Computed values

cubic LaAlO3 / GW (G0W0 from PBE) / calculated E_g 4.8 eV [lab value: LaAlO3 (amorphous): band gap 5.6 eV]
MnFe2Co [P-6m2] / PET-OMat-S (machine-learned potential) / volume 10 Å^3/atom
ZrTiN2 [P4/mmm], periodic 3/3 multilayer / GGA-PBE / volume 11 Å^3/atom
TaNbCN [P3m1], periodic 1/1 multilayer / MS2 / N(E) within ~0.4 eV of E_F 0.483 states/eV per atom
WS2, ultrathin sheet, bilayer, one layer rotated by 180°, S directly above W / PBE+D3(BJ) / cell parameter a 3.157 Å / mean NN distance 2.409 Å / vertical distance between the top and bottom atoms 9.236 Å / spacing d between monolayer centers in the bilayer 6.085 Å
CdZnSSe [R3m] / GGA-PBE / hole eff. mass (directional harmonic avg.) 0.249 m₀
CdHgZn2Te4 [P3m1], periodic 1/1 multilayer / GGA-PBEsol / ΔH_f -0.3 eV/atom
CoNiCu2 [P2/c], periodic 2/2 multilayer / MACE-MPA-0 (machine-learned potential) / Hill-averaged shear modulus G_H 63.46 GPa / Hill-averaged Young's modulus 168.3 GPa
SiGe [Pmma], periodic 4/4 multilayer / GGA-PBEsol / density ρ 3.927 g/cm^3 / mean NN distance 2.392 Å / cell parameter a 3.926 Å / unit-cell edge length b 3.923 Å / unit cell dimension c 11.06 Å / avg. distance from Si to its 4 NNs 2.377 Å
MgZnCd2Te4 [Pmm2], periodic 1/1 multilayer / GGA-PBEsol / ΔH_f -0.5 eV/atom
WMoSe2S2 [P3m1], 4 + 4 superlattice / GFN1-xTB (tight binding) / calculated E_g 0.5 eV [lab value: WMoSe2S2 (alloy, P63/mmc): optical gap 1.74 eV (nanostructure, UV-Vis absorbance)]
ZrHf2PdSi4 [Pm] / GGA-PBEsol / avg. distance from Hf to its 7 NNs 2.726 Å